First-principles data

compound, symmetry, functional, atomic volume [Å³/atom], observed
orthorhombic Hf2SnO6, "Pbcn, orthorhombic", r2SCANh, 12.1, -
cubic LiBC4N4, "P-43m, cubic", r2SCAN, 17.3, -
monoclinic LuAc2ScO6, "P2_1/c, monoclinic", HSE06, 14.6, -
tetragonal NaMgBi, "P4/nmm, tetragonal", HSEsol, 28.3, -
cubic Li3SbS4, "P-43n, cubic", r2SCAN, 21.5, -
trigonal BaSb2O6, "P-31m, trigonal", r2SCAN+rVV10, 15.6, "volume 15.59 Å³/atom (294 K, diffraction)"
hexagonal CrNiAs, "P-62m, hexagonal", r2SCAN, 13.5, volume 13.09 Å³/atom (diffraction)
trigonal VWOs, "P-3m1, trigonal", r2SCAN, 14.4, -